Computed values

At the PBE level, trigonal Hf2SSeTe2 in P3m1 (remark: doubtful) shows an average DOS within approximately ±0.2 eV of the Fermi level of 0.346 states/eV per atom.

According to PBEsol, monoclinic In3AlGaN5 in Cm has a mean atomic volume of 13.5 Å^3/atom.

At the PBEsol level, 3R-copper scandium oxide shows a density of 4.655 g/cc, an average distance from each atom to its closest neighbor of 1.886 angstrom, a cell parameter a of 3.202 angstrom, a unit-cell edge length c of 16.93 angstrom and an average Sc-site bond length (6 nearest neighbors) of 2.107 angstrom. When it is measured, a = 3.216, c = 17.089 Å (diffraction).

According to r2SCAN, tetragonal ZrNbN2 in P4/mmm has an average DOS within approximately ±0.2 eV of the Fermi level of 0.415 states/eV per atom and a ⟨v_F⟩ of 8.943 10⁵ m/s.